First-principles data

PBE run on strontium digallide (P6/mmm, No. 191) finished: volume = 27 A^3/atom
PBE run on Pd3Co3Sn2 (R-3m, No. 166) finished: heat of formation = -0.1 eV/atom
PET-OMAD-S (machine-learned potential) run on Al2Au (I4/mcm, No. 140), under biaxial strain of +1.5% in the (110) plane finished: total energy per atom referenced to zero strain = 2.249 meV/atom, average in-plane normal stress (+ tensile, − compressive) = 1.271 GPa
SevenNet-l3i5 (machine-learned potential) run on rock-salt lanthanum monoselenide (Fm-3m, No. 225) finished: volume = 28 A^3/atom [experimental value: volume 27.60 Å³/atom (diffraction)]
HSE06@PBE run on B3As2Sb (P3m1), -0.8% uniaxial strain along [0001] finished: calculated lowest direct bandgap = 2.240 eV
PBEsol run on Ba2ZrRuO6 (P4/mmm, No. 123) (remark: not the ground state) finished: volume = 14 A^3/atom
LDA run on cubic ReO3 (Pm-3m), +2% uniaxial strain along [001] finished: mean Fermi speed = 8.945 10⁵ m/s, total energy per atom referenced to zero strain = 9.919 meV/atom, uniaxial stress σ (positive in tension) = 12.44 GPa
LDA run on AlBNAs (R3m, No. 160) (remark: doubtful: it includes the strain energy of another functional's geometry) finished: heat of formation = -0.4 eV/atom
PBEsol run on MgGa2GeN4 (I-4, No. 82) finished: wavenumber of the lowest-lying optical phonon at the Brillouin zone centre (negative if imaginary) = 198.9 cm⁻¹
r2SCAN+D4 run on bismuth monotelluride (R-3m, No. 166) (remark: doubtful) finished: mean Fermi speed = 11.30 10⁵ m/s
PBE+D3(BJ) run on TaMoSe4 (Cm), +2% biaxial strain in the (100) plane, other dimensions held finished: density of states within about 0.2 eV of the Fermi energy = 0.520 states/eV per atom, total energy per atom referenced to zero strain = 10.18 meV/atom, average in-plane normal stress (+ tensile, − compressive) = 3.963 GPa
r2SCAN run on WMoO6 (P4212) (remark: doubtful) finished: direction-averaged hole mass m_h (harmonic mean) = 8.359 m_e
TPSS run on CrTaN2 (P4/mmm, No. 123), ferromagnetic (110) planes stacked antiferromagnetically (remark: doubtful: it includes the strain energy of another functional's geometry) finished: E − E(FM start) = -24.71 meV per Cr atom
r2SCAN run on tiemannite (mercuric selenide), under biaxial strain of +0.75% in the (001) plane finished: volume = 30 A^3/atom [experimental value: unstrained HgSe (F-43m): volume 28.07 Å³/atom (diffraction)]
optB88-vdW run on ScCuOSe (Pmm2) finished: volume = 16 A^3/atom
PBE run on TiVSi4 (Amm2, No. 38), uniaxial [001] strain of -1.5% finished: lattice parameter along the a axis = 3.585 Å, length of lattice vector b = 3.503 Å, c lattice constant = 13.06 Å, density = 4.274 g cm⁻³, mean nearest-neighbour distance = 2.492 Å, shortest Si–neighbor distance in the first coordination shell = 2.403 Å
PBE run on BaHfNi4Al6 (P6/mmm, No. 191), under biaxial strain of +2.4% in the (0001) plane finished: density of states within about 0.4 eV of the Fermi energy = 0.641 states/eV per atom
PET-OMat-S (machine-learned potential) run on HfTaGeO6 (Imm2, No. 44), P = 10 GPa finished: volume = 10 A^3/atom
MACE-MPA-0+D3(BJ) (machine-learned potential) run on ordered Sn0.25Ge0.5Si0.25O2 (Pmmm, No. 47) finished: wavenumber of the lowest-lying optical phonon at the Brillouin zone centre (negative if imaginary) = 112.1 cm⁻¹
vdW-DF2 run on TiHf2NbO8 (Cmm2), +3% shear strain between [001] and [100] finished: largest atomic spin magnetic moment = 0.440 μB
PBEsol run on ordered W0.5Mo0.5N (P63/mmc, No. 194), under biaxial strain of +1.6% in the (0001) plane finished: density of states within about 0.2 eV of the Fermi energy = 0.362 states/eV per atom, total energy per atom referenced to zero strain = 11.55 meV/atom, average in-plane normal stress (+ tensile, − compressive) = 11.35 GPa
GFN1-xTB (tight binding) run on NbWMo2S8 (P3m1, No. 156) finished: density of states within about 0.4 eV of the Fermi energy = 0.235 states/eV per atom, shear modulus (VRH average) = 22.62 GPa, E_Hill = 59.82 GPa, elastic stiffness constant C11 = 154.6 GPa, elastic stiffness constant C12 = 40.48 GPa, elastic stiffness constant C13 = 13.00 GPa
PBEsol run on AlAg (Pm-3m, No. 221) finished: volume = 16 A^3/atom [experimental value: AlAg (R-3m): volume 17.18 Å³/atom (diffraction)]
PBE+D3(BJ) run on ordered HfS1.2Se0.8 (P3m1, No. 156), under biaxial strain of -2% in the (0001) plane finished: lattice parameter along the a axis = 3.577 Å, c lattice constant = 29.62 Å, density = 7.087 g cm⁻³, mean nearest-neighbour distance = 2.570 Å, shortest S–neighbor distance in the first coordination shell = 2.522 Å, longest S–X distance (X = first-shell neighbor) = 2.537 Å
SevenNet-l3i5 (machine-learned potential) run on ZnY6Ag (P-6m2, No. 187) finished: elastic stiffness constant C11 = 49.44 GPa, elastic stiffness constant C12 = 45.07 GPa, elastic stiffness constant C13 = 41.07 GPa, elastic stiffness constant C33 = 61.79 GPa, elastic stiffness constant C44 = -10.07 GPa
MACE-MPA-0 (machine-learned potential) run on Pd3Co5Si8 (Cm) (remark: without LO-TO splitting) finished: ω_max(Γ) = 389 cm⁻¹
EAM (force field) run on TiMoAl6 (P4/mmm, No. 123), under biaxial strain of -3.6% in the (001) plane finished: volume = 17 A^3/atom
MACE-MPA-0 (machine-learned potential) run on CaCuOTe (Cmcm) finished: wavenumber of the lowest-lying optical phonon at the Brillouin zone centre (negative if imaginary) = -36.60 cm⁻¹
PBEsol run on AgIn (P4/mmm, No. 123), initial structure: P4/mmm finished: heat of formation = 0.0 eV/atom
HSE06 run on NiVAsO6 (Cc, No. 9) finished: largest atomic spin magnetic moment = 1.695 μB
LDA run on TaCu (Pm-3m, No. 221) (remark: doubtful) finished: density of states within about 0.2 eV of the Fermi energy = 0.494 states/eV per atom
HSE06@PBE run on pyrochlore cadmium pyroantimonate, under biaxial strain of -2% in the (001) plane finished: calculated band gap = 2.0 eV